First-principles data

Task: estimate the PBE+D3(BJ) result for Sr3NBi in Pm-3m (remark: doubtful: the gap is so narrow that the bands may be crossed or inverted).
Answer: calculated band-gap energy 0.1 eV
In the lab, it shows an optical gap of 0.89 eV (at an unstated temperature, by diffuse reflectance, on a powder).

Task: estimate the HSE06+D3(BJ)-ATM result for Y3Sc4GaN8 in Pmmm (-2% [100] uniaxial strain).
Answer: calculated band-gap energy 1.1 eV

Q: What does GW (G0W0 from PBE) give for HZO (HfZrO4) in P-4m2 (shear strain of +1.5% between the [001] and [110] directions)?
A: The calculated band-gap energy is 5.9 eV.

Task: estimate the HSE06@PBE result for In2GeHfO7 in Cm (under biaxial strain of -1.5% in the (001) plane).
Answer: calculated band-gap energy 4.2 eV